Calculations on Sr2ZnO2(SeO4) [Pca2_1] with r2SCAN yield a cell volume per atom of 15.2 Å³/atom.

With r2SCAN, we obtain for silver platinum gold oxide (AgPtAuO2) [P2/m] a cell volume per atom of 13.7 Å³/atom.

With r2SCAN+rVV10, we obtain for Mn3SiBi2 [P-1] a cell volume per atom of 20.1 Å³/atom.

Calculations on Ru2SiO7 [C2/c] with r2SCAN+rVV10 yield a cell volume per atom of 10.8 Å³/atom.

Calculations on nickel chromium rhenium oxide (NiCr2ReO6) [R-3] with r2SCAN+U yield a cell volume per atom of 11.0 Å³/atom.

With HSE06, we obtain for Ba2Ni2O5 [R-3m] a cell volume per atom of 16.0 Å³/atom.

With r2SCAN, we obtain for lanthanum aluminum oxide (LaAlO3) [C2/c] a cell volume per atom of 14.4 Å³/atom. As measured, LaAlO3 (Pm-3m) has a volume of 11.08 Å³/atom (diffraction).

Calculations on ε-FeSi with r2SCAN yield a cell volume per atom of 11.0 Å³/atom.

With r2SCAN, we obtain for yttrium aluminum nitride (Y3AlN4) [Cmc2_1] a cell volume per atom of 13.9 Å³/atom.

With r2SCAN, we obtain for platinum gallium silicide (PtGaSi2) [C2/m] a cell volume per atom of 16.8 Å³/atom.

Calculations on InSiPS2 [C222_1] with r2SCAN+rVV10 yield a cell volume per atom of 22.7 Å³/atom.

Calculations on niobium oxide (NbO2) [P-42_1m] (no spin) with r2SCAN yield a cell volume per atom of 11.7 Å³/atom. As measured, NbO2 (I41/a) has a volume of 11.71 Å³/atom (diffraction).

Calculations on copper titanium molybdenum oxide (CuTi2MoO6) [P2_1/c] with r2SCAN+U yield a cell volume per atom of 11.3 Å³/atom.

With r2SCAN, we obtain for intermetallic CaSc2Ni [Pmc2_1] a cell volume per atom of 24.9 Å³/atom.

Calculations on Cu2GeO5 [P1] with r2SCAN yield a cell volume per atom of 11.1 Å³/atom.

Calculations on niobium molybdenum nitride (NbMo4N3) [C2/m] with r2SCAN yield a cell volume per atom of 11.8 Å³/atom.

Calculations on technetium nickel silicide (TcNiSi2) [Pnma] with r2SCAN yield a cell volume per atom of 12.8 Å³/atom.

Calculations on lanthanum copper oxide (LaCu2O3) [Cmmm] with r2SCAN+U yield a cell volume per atom of 13.4 Å³/atom.

With r2SCAN+rVV10, we obtain for Zn3O2(CO3) [P2_1] a cell volume per atom of 10.2 Å³/atom.

With r2SCAN, we obtain for barium chromium hafnium oxide (BaCrHfO6) [Pc] a cell volume per atom of 14.0 Å³/atom.

With r2SCAN+U, we obtain for platinum chromium titanium oxide (Pt2CrTiO6) [Cmmm] a cell volume per atom of 11.3 Å³/atom.

With r2SCAN, we obtain for intermetallic W3Ru3Cd [P-3m1] a cell volume per atom of 15.4 Å³/atom.

With r2SCAN, we obtain for tetragonal CsN3 a cell volume per atom of 21.8 Å³/atom.

With HSE06, we obtain for t-Na3SbS4 a cell volume per atom of 23.7 Å³/atom. In the lab, it shows a volume of 23.39 Å³/atom (diffraction).

Calculations on lithium molybdenum telluride (Li2MoTe3) [C2/m] with r2SCAN yield a cell volume per atom of 24.1 Å³/atom.

Calculations on intermetallic La2NbAg [P-1] with r2SCAN yield a cell volume per atom of 28.2 Å³/atom.

With r2SCAN+D4, we obtain for Bi2Se3 [R-3c] a cell volume per atom of 31.0 Å³/atom. Experimentally, Bi2Se3 (R-3m) has a volume of 28.38 Å³/atom (diffraction).

Calculations on aluminum titanium nitride (AlTi2N3) [R3m] with r2SCAN yield a cell volume per atom of 9.8 Å³/atom.

Calculations on tin carbide (Sn2C) [P-6m2] (no spin) with r2SCAN yield a cell volume per atom of 28.4 Å³/atom.

With r2SCAN, we obtain for Au2GeMoO6 [C2221] a cell volume per atom of 13.9 Å³/atom.

With r2SCAN+rVV10, we obtain for tin iridium sulfide (SnIrS4) [C2/m] a cell volume per atom of 24.6 Å³/atom.

Calculations on PtSiO4 [Pnc2] with r2SCAN yield a cell volume per atom of 9.2 Å³/atom.